{"compound": "Bi3SbV4O16", "space_group": "P2", "method": "revM06", "calculated smallest direct gap [eV]": 4.861}
{"compound": "Pb4CdS3Se2", "space_group": "I4/mmm", "system": "under uniaxial strain of -1.2% in the [001] direction", "method": "HSE06", "calculated electronic band gap [eV]": 0.9}
{"compound": "Tl2AgRhCl6", "space_group": "Fm-3m", "method": "SCAN", "remark": "doubtful: it includes the strain energy of another functional's geometry", "E_form [eV/atom]": -0.9}
{"compound": "Ca2LaTaO6", "space_group": "R-3", "method": "r2SCAN", "θD from the mean sound velocity [K]": 458.1}
{"compound": "Y2CuAgO4", "space_group": "P-6m2", "method": "GW (G₀W₀@PBE)", "calculated smallest direct gap [eV]": 3.586}
{"compound": "Ag4CuAl3", "space_group": "P2/m", "method": "PBEsol", "average volume per atom [A^3/atom]": 15}
{"compound": "CO2", "space_group": "P4_2/mnm", "method": "LDA", "remark": "without LO-TO splitting", "ω_max(Γ) [1/cm]": 2385, "experiment": "CO2 (alpha-CO2 (cubic), Pa-3): highest zone-centre phonon 2344 cm⁻¹ (film, 65 K, infrared transmission spectroscopy)"}
{"compound": "Mg3Y3Hg3TlIn2", "space_group": "Imm2", "system": "shear strain of +0.75% between the [010] and [001] directions", "method": "HSE06", "calculated electronic band gap [eV]": 0.0}
{"compound": "ScBiO4", "space_group": "Cmmm", "system": "+1% biaxial strain in the (010) plane", "method": "SCAN", "calculated smallest direct gap [eV]": 0.391}
{"compound": "TaIr2", "space_group": "Cmcm", "method": "PET-OMat-S (machine-learned potential)", "average volume per atom [A^3/atom]": 16}
{"compound": "GaAl4N2P3", "space_group": "I-4m2", "method": "r2SCAN", "E_form [eV/atom]": -0.8}
{"compound": "Y4SnSbS2", "space_group": "P2/m", "system": "-2.4% (010) biaxial strain, out-of-plane dimension fixed", "method": "r2SCAN", "N(E) within ~0.2 eV of EF [states/eV per atom]": 0.283, "strain energy per atom [meV per atom]": 16.51, "mean in-plane stress (negative in compression) [GPa]": -4.570}